Formula; Space group; Case; Theory; Remark; Result; observed
RbIrSe2; P-3m1; -; PBEsol; doubtful; "average high-frequency dielectric constant 10.35; κ_l,avg (300 K) 8.745 W/(m K); lattice contribution to the thermal conductivity normal to the c axis at room temperature 11.93 W/(m K); c-axis lattice thermal conductivity at room temperature 2.375 W/(m K); orientation-averaged phonon thermal conductivity at room temperature for isotopically pure material 9.041 W/(m K); directionally averaged long-wavelength refractive index 3.217"; -
zinc-blende BP; F-43m; +2% uniaxial strain along [110]; HSE06; -; "calculated smallest valence-to-conduction band gap at the same k-point 4.122 eV; strain energy 5.569 meV/atom; tension-positive uniaxial stress 7.710 GPa"; BP (F-43m): smallest direct gap 4.25 eV (film, photo- and electroreflectance)
KTlGeCl5Br; Imm2; -; PBEsol; doubtful; directional harmonic mean hole mass ⟨1/m_h*⟩⁻¹ 1.133 m_e; -
Nb6IrSn; Pm-3; -; optB88-vdW; -; average DOS within approximately ±0.2 eV of the Fermi level 1.190 states/eV per atom; -
MnFe2; Cmcm; -; PBEsol; -; formation energy from the elements -0.07 eV atom⁻¹; -
Ag2Ni3In; R-3m; -; r2SCAN; -; "c-axis resistivity due to electron-phonon scattering at room temperature 25.11 micro-ohm cm; total EPC strength λ 0.326; electron mean free path λ (300 K) 5.222 nm"; -
CaMgLa2; Pmm2; -; PET-OMat-S (machine-learned potential); without LO-TO splitting; top zone-centre optical mode 170 cm^-1; -
TaIr2Cu; P4/mmm; on the lattice of TaCo2Cu; r2SCAN; -; "average nearest-neighbor distance 2.529 Å; mean distance between the iridium site and the 12 closest atoms 2.581 Å"; -